{"formula": "4H-SnS2", "xc": "HSE06@PBE", "calculated band gap [eV]": 1.9, "measured": "band gap 2.22 eV (4-layer polytype, optical absorption)"}
{"formula": "Ti3CN2", "sg": "Cmmm", "xc": "LDA", "remark": "doubtful: it includes the strain energy of another functional's geometry", "formation energy [eV per atom]": -1.8}
{"formula": "Sr2HfTiO6 (strontium hafnium titanium oxide)", "sg": "P4/m, No. 83", "xc": "r2SCAN", "hole mass (harmonic mean over directions) [m_e]": 1.271}
{"formula": "CoPtNi", "sg": "P3m1", "xc": "PBE", "remark": "doubtful: it includes the strain energy of another functional's geometry", "formation energy [eV per atom]": 0.0}
{"formula": "LuCoNiO4 (lutetium cobalt nickel oxide)", "sg": "R3m, No. 160", "xc": "PBE", "magnetic moment [μB per atom]": 0.5}
{"formula": "LiCrO2 (lithium chromium oxide)", "sg": "C2/m, No. 12", "xc": "SCAN", "volume [Å³ per atom]": 9, "measured": "LiCrO2 (R-3m): volume 8.76 Å³/atom (diffraction)"}
{"formula": "rock-salt GeTe", "xc": "r2SCAN", "lattice constant a [Å]": 5.970, "density [g/cm³]": 6.249, "mean distance to the nearest neighbour [Å]": 2.985, "measured": "a = 6.01 Å (β, rock-salt, high-temperature phase, stable above 630-700 K), density 6.14 g/cm³ (halite)"}
{"formula": "In4GaPSb4", "sg": "Cm, No. 8", "case": "(010)-plane biaxial strain: -1%", "xc": "r2SCAN", "volume [Å³ per atom]": 31}
{"formula": "W2SSe3", "sg": "P-3m1, No. 164", "xc": "GFN1-xTB (tight binding)", "electron effective mass [electron masses]": 0.74}
{"formula": "PbGeSi14", "sg": "P-42m, No. 111", "case": "uniaxial [001] strain of +1.6%, laterally clamped", "xc": "WC", "calculated band gap [eV]": 0.0}
{"formula": "Ba2YNbO6 (barium yttrium niobium oxide)", "sg": "Fm-3m, No. 225", "case": "(111)-plane biaxial strain: +1%", "xc": "PBE", "remark": "without LO-TO splitting", "highest zone-center phonon [cm⁻¹]": 762, "measured": "unstrained Ba2YNbO6 (Fm-3m): highest zone-centre phonon 806 cm⁻¹ (powder, Raman)"}
{"formula": "argutite (GeO2)", "case": "uniaxial strain ∥ [100]: +1.6%", "xc": "GW (G₀W₀@PBE)", "calculated smallest direct gap [eV]": 3.023, "measured": "unstrained GeO2 (rutile, P42/mnm): band gap 4.68 eV"}